According to HLE17, TlF3 (space group Pnma) has a computed direct gap E_g,dir of 2.110 eV.
At the r2SCAN+D4 level, the (11-20) facet of ZnSrOTe (space group P6_3mc) (film thickness 4.2 Å) shows a computed direct gap E_g,dir of 3.132 eV.
According to r2SCAN+D3(BJ)-ATM, a nanosheet of ZrSSe (space group Pmn2_1) (N = 3 layers) has a computed direct gap E_g,dir of 1.054 eV.
According to HISS+SOC, the (1 0 0) facet of AuKCl2 (space group C2/m) (film thickness 8.1 Å) has a computed direct gap E_g,dir of 5.685 eV.
According to HISS, the (001) surface of KTaO3 (space group C2/c) (10.5 Å film) has a computed direct gap E_g,dir of 6.018 eV. Experiment gives bulk KTaO3 (Pm-3m) a smallest direct gap of 4.35 eV (single crystal, spectroscopic ellipsometry).
According to HSE06+D3, a nanosheet of BiMgSrI (space group R-3m) (layer number N = 1) has a computed direct gap E_g,dir of 1.984 eV.
According to SCAN, the (0 1 0) facet of SrHN (space group Cmcm) (film thickness 12.6 Å) has a computed direct gap E_g,dir of 1.064 eV.
At the HSE06 level, Tl3AgTe2 (space group P2_1/c) shows a computed direct gap E_g,dir of 1.069 eV.
According to HISS+SOC, a sheet of ZrSnS3Se (space group Pmn21) (2 layers) has a computed direct gap E_g,dir of 1.838 eV.
According to r2SCAN+D3(BJ), Bi2Se2Te (space group Immm) has a computed direct gap E_g,dir of 0.499 eV. Measurements on Bi2Se2Te (alloy, R-3m) find a band gap of 0.25 eV (ARPES at 10-80 K).
According to r2SCAN, the (0 1 0) facet of InAgMg2Se4 (space group Cm) (film thickness 4.3 Å) has a computed direct gap E_g,dir of 2.288 eV.
According to HSE03, the (1 1 0) facet of Cd4MgO5 (space group I4/mmm) (film thickness 9.3 Å) has a computed direct gap E_g,dir of 1.443 eV.
According to HSE06, the (11-20) facet of GaIn4As3Sb2 (space group R3m) (film thickness 8.7 Å) has a computed direct gap E_g,dir of 1.313 eV.
At the r2SCAN+rVV10 level, anticotunnite dilithium oxide shows a computed direct gap E_g,dir of 6.551 eV.
According to r2SCAN, the (0 1 0) facet of Al2BAs3 (space group Imm2) (film thickness 11.4 Å) has a computed direct gap E_g,dir of 1.174 eV.
At the HSE06+D3 level, a nanosheet of Ca2SCl2 (space group R-3m) (N = 2 layers) shows a computed direct gap E_g,dir of 5.481 eV.
At the HSE06 level, the (0 1 0) facet of Ca2N2I (space group C2/c) (film thickness 8.1 Å) shows a computed direct gap E_g,dir of 1.630 eV.
According to HSE06, the (1 0 0) facet of In2PAs (space group Pca2_1) (film thickness 10.9 Å) has a computed direct gap E_g,dir of 1.107 eV.
According to HSE06+D3(BJ), a nanosheet of Sb2S2Te (space group R3m) (N = 2 layers) has a computed direct gap E_g,dir of 0.654 eV.
According to PBEsol, the (110) surface of MgCN2 (space group I-42d) (12.6 Å film) (remark: doubtful: the cells may differ in a second way, such as a distortion that only some of them made, so their differences needn't come from the stated change) has a computed direct gap E_g,dir of 4.107 eV.
According to HSE06, a nanosheet of BiSb2GaSe6 (space group Cm) (N = 2 layers) has a computed direct gap E_g,dir of 1.169 eV.
At the HSE06+D3 level, a nanosheet of MoWSSe3 (space group Pmc2_1) (N = 3 layers) shows a computed direct gap E_g,dir of 1.595 eV.
According to PBEsol, the (1 0 0) facet of AlHg2AgSe4 (space group I-42m) (film thickness 9.0 Å) has a computed direct gap E_g,dir of 1.321 eV.
According to evGW0@r2SCAN, the (0001) facet of Li3As (trilithium arsenide) (space group P6_3/mmc) (film thickness 11.7 Å) has a computed direct gap E_g,dir of 2.598 eV.